Computed values

formula	symmetry	case	theory	remark	result	experimental value
TbPtIn5	P4/mmm	-	linear response in r²SCAN	-	electron-phonon coupling constant λ (r2SCAN) 0.42	-
BaV3O8	P2_1/m	-	r²SCAN+U	-	D_calc 4.29 g/cm³; E_hull (compound itself excluded from the hull) -17 meV atom⁻¹	-
Ge3Te4	R-3m	-	rev-vdW-DF2	-	magnetic moment 0.00 μB/atom	-
InGaAsP	R3m	-	DFT-HSE06	-	calculated E_gap 0.71 eV	-
NbGaGe(101) slab	Fdd2	-	DFT-r2SCAN	-	surface energy 1.71 J m-2	-
Al2VO5	Cmcm	-	r²SCAN+U+rVV10	-	heat of formation -3.00 eV/atom	-
Ti3Pd5	P4/mmm	-	DFT-r2SCAN	-	shear modulus of elasticity 48.3 GPa; modulus of elasticity 133 GPa	-
BaSi2-type barium digermanide	-	temperature: 300, doping: 20	r²SCAN with spin-orbit coupling	-	n-type conductivity mass at 300 K and a doping level of 10²⁰ cm⁻³ 0.71 m_0; maximum n-type power factor at 300 K (τ = 10 fs) 13.5 μW/(cm K²); maximum n-type power factor along the best axis at 300 K (τ = 10 fs) 23.0 μW/(cm K²); transport effective mass of holes for p = 10²⁰ cm⁻³ at 300 K 0.68 m_0; peak thermoelectric power factor (PF) for holes at 300 K with a constant relaxation time of 10 fs 5.4 μW/(cm K²); doping-optimized p-type power factor along the most favorable axis at 300 K for a 10 fs scattering time 9.3 μW/(cm K²)	-
Mg2HgZnS4	I-42m	-	DFT-r2SCAN	-	heat of formation -1.11 eV/atom	-
NbV2O6	Amm2	-	r²SCAN+U	-	shear modulus of elasticity 101 GPa; modulus of elasticity 258 GPa	-
LiBO2	I-42d	-	AFQMC on cohesion (against r²SCAN)	-	change in cohesive energy on going from DFT to auxiliary-field QMC 0.00 eV/atom	-
Zn5TeSe4	P3m1	-	r²SCAN+rVV10	-	D_calc 5.43 g/cm³; E_hull (compound itself excluded from the hull) 24 meV atom⁻¹; E_coh 2.92 eV/atom	-
Fe13Ge2(101) slab	C2/m	-	DFT-r2SCAN	-	surface energy 2.43 J m-2	-
rutile CrO2	P42/mnm	-	DFT-r2SCAN	-	bulk modulus K 255 GPa	bulk modulus = 235 GPa (powder, high-pressure X-ray diffraction)
SrAg9Al2(001) slab	I4_1/amd	-	DFT-r2SCAN	-	surface energy 0.96 J m-2	-
MgBeSi2P4	I-4	-	LAK	-	magnetic moment 0.00 μB/atom	-
HfRhGa	P-62m	-	DFT-r2SCAN	-	cell volume per atom 16.5 Å³ per atom	-
SrZn2N2	P-3m1	-	DFT-r2SCAN	-	shear modulus of elasticity 83 GPa; modulus of elasticity 203 GPa	-
SiO2	C2/m	(110) surface	DFT-r2SCAN	may be polar	surface energy 1.38 J m-2	SiO2 (phase not stated): mean surface energy = 0.287 J/m²
MgHgGe2As4	I-4	-	r²SCAN+rVV10	-	cell volume per atom 24.7 Å³ per atom	-
Ta2GaN	P6_3/mmc	-	DFT-r2SCAN	-	shear modulus of elasticity 109 GPa; modulus of elasticity 283 GPa	-
ZnInSbSe	R3m	-	QSGW	-	calculated E_gap 0.43 eV	-
BaYMn4P4	P4/mmm	-	DFT-r2SCAN	-	magnetic moment 0.00 μB/atom	-
Mn2NiPtSb2	R3m	-	DFT-r2SCAN	-	bulk modulus K 114 GPa	-